Calculations on MgGe2I6 (C2/m) with LDA yield a computed smallest direct gap of 2.288 eV.
With HSE06, we obtain for CaMgLa2O5 (Immm) a computed smallest direct gap of 4.339 eV.
Calculations on In6AsSb5 (Pmm2) (on the lattice of Ga6AsSb5) with M08-SO yield a computed smallest direct gap of 2.458 eV.
With LDA, we obtain for C4H7BrINTe2 (Cc) a computed smallest direct gap of 1.764 eV.
With PBE0, we obtain for beta-lithium orthotantalate a computed smallest direct gap of 6.980 eV. In experiments on Li3TaO4 (C2/c), the smallest direct gap is 4.85 eV (diffuse reflectance).
With SCAN+rVV10, we obtain for C14H12F12I2N2 (P-1) (at 4 GPa) a computed smallest direct gap of 4.044 eV.
Calculations on yttrium oxytelluride (Y2O2Te) (I4/mmm) (in the U2O2Te lattice) with r2SCAN yield a computed smallest direct gap of 2.629 eV.
Calculations on BaMg2P2O8 (P-3) ((0001) biaxial strain, ε = -1%) with HSE03 yield a computed smallest direct gap of 6.453 eV.
With HLE17, we obtain for CBrN (I4mm) (at 4 GPa) a computed smallest direct gap of 5.073 eV.
Calculations on Na2TlPO4 (I-42m) with DSH yield a computed smallest direct gap of 6.199 eV.
With TASK, we obtain for MoSiGe (P3_212) (remark: doubtful: the gap is so narrow that the bands may be crossed or inverted) a computed smallest direct gap of 0.570 eV.
Calculations on NaAu3ZrTe4 (P-42m) with HSE06 yield a computed smallest direct gap of 1.385 eV and a hole mass (harmonic mean over directions) of 0.517 m_e.